First-principles data

ZrSnSe₄ in P3̄m1, +2.4% isotropic strain within the (0001) plane; PBE+D3(BJ); perpendicular strain ε_⊥ along the (0001) normal -1.792 %
Sr₃Hf₂ZrO₉ in P4/mmm; DFT-r2SCAN; ΔE_f -3.68 eV/atom
NaCuB2Te4 in I422; DFT-PBE (remark: doubtful); density of states within about 0.2 eV of the Fermi energy 0.141 states/eV per atom
ordered W₀.₈Mo₀.₂ in R3̄m, +2% isotropic strain within the (0001) plane; DFT-PBEsol; perpendicular strain ε_⊥ along the (0001) normal -1.588 %
bcc Fe in Im3̄m, -3% isotropic strain within the (001) plane; EAM (force field); V/N 11.5 Å³ per atom [experiment: unstrained Fe (Im-3m): volume = 11.64 Å³/atom (10 K, diffraction)]
AlB₂As₃ in P6̄m2; DFT (LDA); density of states within about 0.4 eV of the Fermi energy 0.257 states/eV per atom
alpha-Cr₂O₃; WC; highest spin magnetic moment among all atomic sites 2.689 μ_B [experiment: ordered moment = 2.76 μB (corundum, for Cr, extrapolated to 0 K)]
YPdTlO₄ in I4mm; RPBE (remark: doubtful); density of states within about 0.2 eV of the Fermi energy 0.107 states/eV per atom
CuZr in Cmcm; DFT (LDA); density of states within about 0.2 eV of the Fermi energy 0.932 states/eV per atom
KBiO2 in R-3m, at 2.5 GPa; r2SCAN+D3(BJ); computed electronic band gap 1.21 eV
Zn2SnGeO6 in R3; SevenNet-l3i5+D3(BJ) (machine-learned potential); elastic constant C44 77.11 GPa
Fe2CoPt2Ru3 in Pmm2; PW91; density of states within about 0.2 eV of the Fermi energy 1.159 states/eV per atom; degree of spin polarisation around E_F 4.41 %; highest spin magnetic moment among all atomic sites 2.677 μ_B